In₅P₃Te₃ in No. 17 was studied in HSE06, where its calculated Eg^dir equals 0.67 eV and its calculated Eg (with SOC) equals 0.61 eV. orthorhombic ZnSb in Pbca was studied in r2SCANh, where its calculated Eg^dir equals 1.06 eV, its calculated Eg (with SOC) equals 0.71 eV, its theoretical density equals 6.37 g cm⁻³ and its ΔE vs. competing phases equals 2 meV/atom. As measured, it has a band gap of 0.5 eV and a density of 6.33 g/cm³ (orthorhombic, 298 K). Within r2SCAN+U, NiSn(BO₃)₂ in No. 148 is found to have a calculated Eg^dir of 4.28 eV and a calculated Eg (with SOC) of 3.97 eV. Within HSE06, Sr₈Pa₃RuF₄₄ in No. 1 is found to have a calculated Eg^dir of 2.63 eV. Within HSE06, Zr₃WN₆ in No. 36 is found to have a calculated Eg^dir of 2.94 eV. Zn2Ta2O7 in C2/m was studied in r2SCANh, where its calculated Eg^dir equals 5.06 eV, its calculated Eg (with SOC) equals 4.86 eV, its theoretical density equals 6.83 g cm⁻³ and its ΔE vs. competing phases equals 104 meV/atom. Within HSE06, wurtzite ZnTe in P63mc is found to have a calculated Eg^dir of 2.18 eV, a calculated Eg (with SOC) of 1.87 eV, a theoretical density of 5.51 g cm⁻³ and a ΔE vs. competing phases of 6 meV/atom. As measured, ZnTe (F-43m) has a density of 5.64 g/cm³ (300 K). As measured, ZnTe (P63mc) has a band gap of 2.3 eV (nanostructure, micro-photoluminescence of single nanowires at room temperature). Within r2SCAN+U, Bi3W2SbO12 in P1 is found to have a calculated Eg^dir of 2.41 eV. SrHf(PO₄)₂ in No. 12 was studied in HSE06, where its calculated Eg^dir equals 6.63 eV. AsSe₂ in No. 12 was studied in HSE06, where its calculated Eg^dir equals 1.15 eV and its calculated Eg (with SOC) equals 1.06 eV. HgZn₃Te₄ in No. 31 was studied in HSE06, where its calculated Eg^dir equals 1.65 eV. Within r2SCAN, BiAuO₂ in No. 166 is found to have a calculated Eg^dir of 2.02 eV. Ba₃(BO₃)₂ in No. 167 was studied in HSE06, where its calculated Eg^dir equals 6.07 eV. Sr2CdAs2 in Cmc21 was studied in HSE06, where its calculated Eg^dir equals 1.28 eV and its calculated Eg (with SOC) equals 1.22 eV. Zn2GaO2N in P63mc was studied in HSE06, where its calculated Eg^dir equals 2.50 eV and its calculated Eg (with SOC) equals 2.49 eV. Within HSE06, OsAsSe in P21/c is found to have a calculated Eg^dir of 1.90 eV and a calculated Eg (with SOC) of 1.54 eV. Within HSE06, Li₂HfTeO₆ in No. 146 is found to have a calculated Eg^dir of 5.50 eV and a calculated Eg (with SOC) of 5.11 eV. In experiments on it, the band gap is 3.98 eV (powder). Within r2SCANh, Zn₂SiO₄ in No. 148 is found to have a calculated Eg^dir of 4.48 eV and a theoretical density of 4.28 g cm⁻³. When it is measured, the band gap is 5.4 eV (willemite) and the density is 4 g/cm³ (willemite, specific gravity of mineral). Within HSE06, vacancy-ordered double perovskite Cs₂ZrCl₆ is found to have a calculated Eg^dir of 4.97 eV and a calculated Eg (with SOC) of 4.92 eV. Experiment gives Cs2ZrCl6 (Fm-3m) an optical gap of 4.77 eV (nanostructure, UV-visible absorption onset). Within HSE06, AgMg2GaTe4 in I-42m is found to have a calculated Eg^dir of 2.18 eV and a calculated Eg (with SOC) of 1.94 eV. Ca₂MoO₄ in No. 61 was studied in r2SCAN+U, where its calculated Eg^dir equals 1.60 eV. InRuO₄ in No. 14 was studied in HSE06, where its calculated Eg^dir equals 1.90 eV. Within r2SCANh, Rb₃V₅O₁₄ in No. 157 is found to have a calculated Eg^dir of 3.32 eV, a theoretical density of 3.52 g cm⁻³ and a ΔE vs. competing phases of -13 meV/atom. Within HSE06, LaTaO4 in P4/nbm is found to have a calculated Eg^dir of 6.04 eV, a calculated Eg (with SOC) of 5.88 eV, a theoretical density of 7.66 g cm⁻³ and a ΔE vs. competing phases of 38 meV/atom.